Benchmark for PtGa (P213)

Formation energy: calculated: a learned potential, on a structure that the potential relaxed and DFT didn't, by a learned potential, on a structure that it relaxed and DFT didn't -0.71 eV/atom | expt.: -115 kJ/mol, or -0.594 eV per atom (formation enthalpy, give or take 0.024, by direct synthesis calorimetry); -114.6 kJ/mol, or -0.5939 eV/atom (formation enthalpy, 298 K, direct synthesis calorimetry)